DFT results

HgAs2O6 (P-31m, trigonal) | r2SCAN+rVV10 | volume 11.4 Å³ per atom; vs measured: volume = 11.28 Å³/atom (293 K, diffraction)